{"compound": "tetragonal CsMg4Sb3", "space_group": "P4/mmm", "method": "HSE06", "calculated energy band gap [eV]": 1.45}
{"compound": "cubic osmium disilicide", "space_group": "Fm-3m", "system": "in the FeSi2 lattice", "method": "OFR2", "mean density of states in a window of roughly ±0.2 eV centred on E_F [states/eV per atom]": 0.521, "mean Fermi velocity ⟨v_F⟩ [10⁵ m/s]": 7.530}
{"compound": "Sr2SnBi2", "space_group": "Cmc21", "method": "r²SCAN+SOC", "ΔE_f [eV per atom]": -0.75}
{"compound": "orthorhombic Hg4MnSe2Te3", "space_group": "Imm2", "method": "HSE06", "remark": "not the ground state", "average volume per atom [A^3/atom]": 32.4}
{"compound": "monoclinic Li2CdSiSe2STe", "space_group": "Cm", "system": "biaxial ε_∥ = +2.4%, (001) plane", "method": "r²SCAN", "calculated energy band gap [eV]": 1.82}
{"compound": "tetragonal NbZrN", "space_group": "P4/nmm", "system": "in the NbMoN lattice", "method": "HSE06", "mean density of states in a window of roughly ±0.2 eV centred on E_F [states/eV per atom]": 0.345}
{"compound": "hexagonal HfPdZn4", "space_group": "P6/mmm", "method": "PBEsol", "bulk resistivity at room temperature [μΩ·cm]": 17.1}
{"compound": "monoclinic Mn3FeAu2C2", "space_group": "Pm", "method": "PBEsol", "ΔE_f [eV per atom]": -0.03}
{"compound": "orthorhombic InGa3Al2P6", "space_group": "Pmm2", "method": "LDA", "average volume per atom [A^3/atom]": 20.6}
{"compound": "rhombohedral LaScS2", "space_group": "R3m", "method": "vdW-DF3-opt1", "mean density of states in a window of roughly ±0.2 eV centred on E_F [states/eV per atom]": 0.377}
{"compound": "In3Au3AlAs7", "space_group": "R3m", "method": "MACE-MPA-0 (machine-learned potential)", "ΔE_f [eV per atom]": -0.04}
{"compound": "tetragonal Sr2AgO4", "space_group": "I4/mmm", "method": "HISS", "remark": "without LO-TO splitting", "ω_max(Γ) [cm⁻¹]": 668}
{"compound": "GaAlN2", "space_group": "I-42d", "system": "-1.5% biaxial strain in the (001) plane", "method": "r²SCAN", "(001) out-of-plane strain [%]": 1.549}
{"compound": "MgZn3F8", "space_group": "Immm", "method": "TM", "remark": "doubtful", "hole effective mass m_h* harmonically averaged over directions [m_0]": 2.424}
{"compound": "tetragonal NbZnPt2", "space_group": "P4/mmm", "method": "r²SCAN", "average volume per atom [A^3/atom]": 15.5}
{"compound": "monoclinic Mg4Hg2Se4TeS", "space_group": "Cm", "method": "HSE12", "average volume per atom [A^3/atom]": 27.6}
{"compound": "KInO2", "space_group": "P63/mmc", "method": "N12", "remark": "doubtful", "hole effective mass m_h* harmonically averaged over directions [m_0]": 1.856}
{"compound": "YGaOSe2", "space_group": "P4/nmm", "method": "TASK", "electron effective mass [m_0]": 1.14}
{"compound": "tetragonal LiLa2AuO2Se2", "space_group": "P-4m2", "method": "TM", "average volume per atom [A^3/atom]": 18.8}
{"compound": "K2MoF5", "space_group": "P4/mmm", "method": "r²SCAN+SOC", "remark": "not the ground state", "net magnetic moment μ [Bohr magnetons per atom]": 0.37}
{"compound": "WAlO4", "space_group": "C2/m", "method": "HISS", "average volume per atom [A^3/atom]": 9.7, "measured": "volume = 9.78 Å³/atom (diffraction)"}
{"compound": "cubic CsKSe", "space_group": "F-43m", "method": "r²SCAN", "electron effective mass [m_0]": 0.35}
{"compound": "hexagonal CuAl2Si", "space_group": "P63/mmc", "method": "WC", "average volume per atom [A^3/atom]": 15.3}
{"compound": "NbPt3", "space_group": "Pm-3m", "system": "on the lattice of NbRh3", "method": "r²SCAN", "avg. NN distance r_NN [Å]": 2.734, "Pt-site bond length averaged over the 12 nearest neighbours [Å]": 2.734}